Simulation summary

MS-B86bl gives a neutral Mg vacancy in MgPd4In3 (I4/mmm) (32-atom cell) a density of states within about 0.4 eV of the Fermi level of 0.377 states/eV per atom.

DFT (PBEsol) gives the (010) surface plane of zirconium titanium tantalum nitride (Zr$_{3}$Ti$_{2}$TaN$_{6}$) (C2/m) (14.0 Å film) a surface energy of 2.7 J/m².

hybrid DFT (HSE06) predicts that the (11$\bar{2}$0) surface plane of Ca$_{2}$LuSbO$_{6}$ (R$\bar{3}$) (8.6 Å film) has a computed smallest direct gap of 3.834 eV.

DFT (PBEsol) gives TiPt$_{2}$CuAl$_{2}$ intermetallic (P2/m) a lowest optical phonon at the zone centre (negative if imaginary) of 39.20 cm⁻¹.

WC gives the (100) surface plane of calcium yttrium arsenide (CaY$_{2}$As$_{2}$) (P4/mbm) (11.6 Å film) a density of states within about 0.2 eV of the Fermi level of 0.527 states/eV per atom.

PBEsol+DMFT predicts that a neutral Si vacancy (VSi) in TiSi (titanium monosilicide) (Cmmm) (32-atom cell) has a largest lasting moment of a d shell in the paramagnet of 0.160 μB and a largest instantaneous moment of a d shell of 1.627 μB.

DFT (r2SCAN) gives the (100) surface plane of titanium cobalt nickel silicide (TiCo$_{2}$NiSi$_{2}$) (Pmn2$_{1}$) (5.4 Å film) a density of states within about 0.2 eV of the Fermi level of 0.686 states/eV per atom.

r2SCAN+SOC gives Ti replacing Zr (TiZr) in Zr$_{2}$Zn$_{3}$Al$_{3}$ intermetallic (Pmmm) (1 in 8) a density of states within about 0.4 eV of the Fermi level of 0.282 states/eV per atom.

DFT-LDA gives vanadium zinc aluminum carbide (V$_{4}$ZnAlC$_{2}$) (Amm2) a computed band gap of 0.0 eV.

DFT (r2SCAN) predicts that the (11$\bar{2}$0) surface plane of ordered Mg$_{0.4}$Cd$_{0.6}$S (R$\bar{3}$m) (3.8 Å film) has a surface energy of 0.6 J/m².

DFT (PBEsol) gives a neutral Au vacancy (VAu) in barium gold silver phosphide (Ba$_{8}$Au$_{2}$AgP) (P2/m) (24-atom cell, from the pure elements) a formation energy of 1.5 eV.

hybrid DFT (HSE06) predicts that a (110) film of Zr2Al3 (about 9 Å thick ({210} on the underlying cubic axes)) has a computed band gap of 0.0 eV.

hybrid DFT (HSE06) gives Cd replacing Si (CdSi) in L12 trinickel silicide (1 in 8) a substitution energy of 3.0 eV.

mBEEF predicts that a (010) film of BeZnTe2 (about 8 Å thick ({11-20} on the underlying hexagonal axes)) has an electron affinity of 3.2 eV.

hybrid DFT (HSE06) gives a neutral Ge vacancy (site 6 of 8) in SnGe8Si3 (Cm) (24-atom cell, from the pure elements) (remark: doubtful: it includes the strain energy of another functional's geometry) a formation energy of 2.7 eV.

HSE12 gives Al$_{3}$PAs$_{2}$ (I$\bar{4}$m2) a computed smallest direct gap of 2.772 eV.

DFT (r2SCAN) gives the (11$\bar{2}$0) surface plane of Co$_{3}$Ag$_{2}$Cu$_{2}$ intermetallic (R3m) (6.5 Å film) a surface energy of 1.4 J/m².

HISS gives rubidium potassium copper arsenide (Rb$_{3}$K$_{2}$CuAs$_{2}$) (R$\bar{3}$m) a shear modulus (Hill average) of 8.71 GPa, a Young's modulus (Hill average) of 22.57 GPa, an elastic constant C11 of 35.37 GPa, an elastic constant C12 of 13.35 GPa, an elastic constant C13 of 4.93 GPa and an elastic constant C33 of 48.94 GPa.

hybrid DFT (HSE06) gives Cl substituting for O in LaVO4 (I41/a) (3.12% Cl) a computed widest gap near the Fermi level of 3.028 eV, a computed gap between filled and empty levels of 3.028 eV, a net spin moment of the cell of 1 μB and a largest spin moment on one atom of 0.769 μB. Experimentally, undoped LaVO4 (monoclinic monazite, P21/c) has a band gap of 3.5 eV (powder).

DFT-LDA gives MoRh$_{4}$Pt$_{4}$ intermetallic (I4/mmm) (remark: doubtful: it includes the strain energy of another functional's geometry) a formation energy of -0.2 eV per atom.

DFT (PBEsol) predicts that yttrium manganese iron silicide (YMnFeSi$_{2}$) (I$\bar{4}$m2) has a transverse speed of sound in a polycrystal of 3.800 km/s and an elastic Debye temperature of 512.1 K.

HSE12s predicts that Zn substituting for Cu in Y2AuCuSi2 (P-6m2) (1 in 4) has a density of states within about 0.4 eV of the Fermi level of 0.362 states/eV per atom.

r2SCAN+SOC gives neutral Mo on the W site (MoW) in TaW$_{2}$Mo$_{5}$ intermetallic (I4/mmm) (32-atom cell) a density of states within about 0.4 eV of the Fermi level of 0.456 states/eV per atom.

SCAN+rVV10 predicts that Cu$_{3}$Sn intermetallic (P6$_{3}$/mmc) (remark: doubtful: the cell isn't fully relaxed) has a density of states within about 0.4 eV of the Fermi level of 0.246 states/eV per atom.

vdW-DF2 predicts that the (0001) surface of Fe7Co2 (P-3m1) (7.3 Å film) has a work function of 3.7 eV.

PET-OMAD-S (machine-learned potential) predicts that IrRh$_{4}$ intermetallic (R$\bar{3}$m) has a bulk modulus of 295 GPa.

DFT-LDA predicts that the (001) surface plane of zirconium chromium nitride (Zr$_{2}$CrN$_{3}$) (Immm) (9.3 Å film) (remark: doubtful: it includes the strain energy of another functional's geometry) has a surface energy of 3.1 J/m².

SevenNet-0 (machine-learned potential) predicts that the (10$\bar{1}$0) surface plane of SrLa$_{2}$ intermetallic (P$\bar{3}$m1) (13.1 Å film) has a surface energy of 0.2 J/m².

DFT (r2SCAN) gives a neutral Zn vacancy (VZn) (site 2 of 3) in Pd$_{4}$AuZn$_{5}$ intermetallic (P4/mmm) (40-atom cell) a mean outward shift of the defect site's first shell of neighbours of -0.031 Å and a largest shift of a host atom of 0.068 Å.

DFT (PBEsol) predicts that the (10$\bar{1}$0) surface plane of tantalum tungsten germanide (TaWGe) (P$\bar{6}$2m) (18.3 Å film) has a surface energy of 2.7 J/m².

DFT (PBEsol) gives a (010) surface slab of titanium iron arsenide (Ti$_{4}$Fe$_{2}$As$_{3}$) (about 11 Å thick ({10-10} on the underlying hexagonal axes)) a density of states within about 0.2 eV of the Fermi level of 0.902 states/eV per atom, a spin polarisation near the Fermi level of -22.73 % and a largest spin moment on one atom of 2.342 μB.

WC predicts that the (100) surface plane of lanthanum cobalt antimonide (LaCoSb$_{2}$) (P4/nmm) (8.7 Å film) has a net magnetic moment of 0.1 μB per atom.